DFT results

Task: estimate the HSE06 result for Zr2Zn3In (space group Pmm2, no. 25) (remark: without LO-TO splitting).
Answer: highest optical phonon frequency at Γ 236 1/cm

Task: estimate the PBEsol result for BaAgSeF (space group P4/nmm, no. 129) (+3% [100] uniaxial strain, lateral dimensions fixed) (remark: without LO-TO splitting).
Answer: highest optical phonon frequency at Γ 252 1/cm

Task: estimate the r2SCAN result for In3GaO6 (space group R3, no. 146) (remark: without LO-TO splitting).
Answer: highest optical phonon frequency at Γ 632 1/cm

Task: estimate the PBEsol result for TiNb2N (space group P4/nmm, no. 129) (using the HfNb2N cell parameters) (remark: without LO-TO splitting).
Answer: highest optical phonon frequency at Γ 621 1/cm

Task: estimate the HSE06 result for CoSnCl5F (space group P1, no. 1) (remark: without LO-TO splitting).
Answer: highest optical phonon frequency at Γ 413 1/cm

Task: estimate the SevenNet-l3i5 (machine-learned potential) result for La2PTe (space group R-3m) (on the lattice of La2AsTe) (remark: without LO-TO splitting).
Answer: highest optical phonon frequency at Γ 224 1/cm

Q: What does r2SCAN give for Ga3AlAs2Bi2 (space group P3m1, no. 156) (remark: without LO-TO splitting)?
A: The highest optical phonon frequency at Γ is 342 1/cm.

Q: What does PBEsol give for Al3AsSb2 (space group Imm2, no. 44) (at 1.5 GPa) (remark: without LO-TO splitting)?
A: The highest optical phonon frequency at Γ is 354 1/cm.

Task: estimate the MACE-MPA-0 (machine-learned potential) result for BiAlS3 (space group P21/m, no. 11) (remark: without LO-TO splitting).
Answer: highest optical phonon frequency at Γ 398 1/cm

Task: estimate the PET-MAD-S 1.6 (machine-learned potential) result for Al6P3AsSb2 (space group P3m1, no. 156) (remark: without LO-TO splitting).
Answer: highest optical phonon frequency at Γ 453 1/cm

Q: What does HSE06 give for Sr6Se3TeS2 (space group C2/m, no. 12) (using the Ba6Se3TeS2 cell parameters) (remark: without LO-TO splitting)?
A: The highest optical phonon frequency at Γ is 167 1/cm.

Q: What does HSE06 give for ScPb (space group Cmcm) (remark: without LO-TO splitting)?
A: The highest optical phonon frequency at Γ is 208 1/cm.

Q: What does HSE06 give for SrCo2Ge2 (space group I4/mmm, no. 139) (remark: without LO-TO splitting)?
A: The highest optical phonon frequency at Γ is 307 1/cm.

Q: What does vdW-DF give for H (space group Pa-3) (at 3 GPa) (remark: without LO-TO splitting)?
A: The highest optical phonon frequency at Γ is 4387 1/cm.
Measurements on H2 (P63/mmc) at ambient pressure find a highest zone-centre phonon of 4150 cm⁻¹ (coherent Raman spectroscopy of the Q1(0) vibron).

Q: What does r2SCAN give for MgZn4SeTe4 (space group Imm2, no. 44) (-2.4% uniaxial strain parallel to [001]) (remark: without LO-TO splitting)?
A: The highest optical phonon frequency at Γ is 304 1/cm.

Q: What does PBEsol give for BaMgBiF (space group P4/nmm) (remark: without LO-TO splitting)?
A: The highest optical phonon frequency at Γ is 267 1/cm.

Q: What does CHGNet 0.3.0 (machine-learned potential) give for TaMo5 (space group P2/m, no. 10) (-1% uniaxial strain parallel to [100]) (remark: without LO-TO splitting)?
A: The highest optical phonon frequency at Γ is 154 1/cm.

Q: What does HSE06 give for fluorite-type PtSn2 (under biaxial strain of +1% in the (111) plane) (remark: without LO-TO splitting)?
A: The highest optical phonon frequency at Γ is 146 1/cm.

Task: estimate the PET-MAD-S 1.6 (machine-learned potential) result for Pb2Ge3 (space group R-3m, no. 166) (remark: doubtful: it relaxed to a cell whose proportions differ from the given one's by over 8%; without LO-TO splitting).
Answer: highest optical phonon frequency at Γ 267 1/cm

Q: What does r2SCAN give for K6O2Te (space group P-31m, no. 162) (remark: without LO-TO splitting)?
A: The highest optical phonon frequency at Γ is 312 1/cm.

Task: estimate the optPBE-vdW result for Sn2STeSe2 (space group Cm, no. 8) (remark: without LO-TO splitting).
Answer: highest optical phonon frequency at Γ 322 1/cm

Task: estimate the HSE06 result for MoW3 (space group Immm, no. 71) (using the TaW3 cell parameters) (remark: without LO-TO splitting).
Answer: highest optical phonon frequency at Γ 253 1/cm

Task: estimate the r2SCAN result for Li2GaScO4 (space group I-4) (remark: without LO-TO splitting).
Answer: highest optical phonon frequency at Γ 685 1/cm

Task: estimate the HSE06 result for Mg2ScCu (space group F-43m) (remark: without LO-TO splitting).
Answer: highest optical phonon frequency at Γ 290 1/cm

Task: estimate the r²SCAN+D3(BJ) result for CdI2-type TiTe2 ([1-100], [11-20] shear strain component = +4.5%) (remark: without LO-TO splitting).
Answer: highest optical phonon frequency at Γ 275 1/cm

Task: estimate the SevenNet-l3i5+D3(BJ) (machine-learned potential) result for WMo3Se4Te4 (space group P3m1, no. 156) ([1-100], [11-20] shear strain component = +3.38%) (remark: without LO-TO splitting).
Answer: highest optical phonon frequency at Γ 327 1/cm

Task: estimate the PET-OMAD-S (machine-learned potential) result for BaNiSe3 (space group P63/mmc, no. 194) (remark: without LO-TO splitting).
Answer: highest optical phonon frequency at Γ 253 1/cm

Q: What does r²SCAN+D3(BJ) give for CuAlCOCl4 (space group P-1, no. 2) (remark: doubtful: the cell may not be fully relaxed; without LO-TO splitting)?
A: The highest optical phonon frequency at Γ is 2162 1/cm.

Q: What does PBEsol give for Cu3NiAl8 (space group Pm-3m, no. 221) (remark: without LO-TO splitting)?
A: The highest optical phonon frequency at Γ is 334 1/cm.

Task: estimate the GFN1-xTB (tight binding) result for rock-salt TiC (space group Fm-3m, no. 225) (remark: without LO-TO splitting).
Answer: highest optical phonon frequency at Γ 379 1/cm

Task: estimate the r2SCAN result for Pb3SnSTe3 (space group R3m, no. 160) (-1% uniaxial strain parallel to [0001]) (remark: without LO-TO splitting).
Answer: highest optical phonon frequency at Γ 183 1/cm

Q: What does PBEsol give for Sn2GeSi2 (space group R-3m, no. 166) (under biaxial strain of +1.6% in the (0001) plane) (remark: without LO-TO splitting)?
A: The highest optical phonon frequency at Γ is 383 1/cm.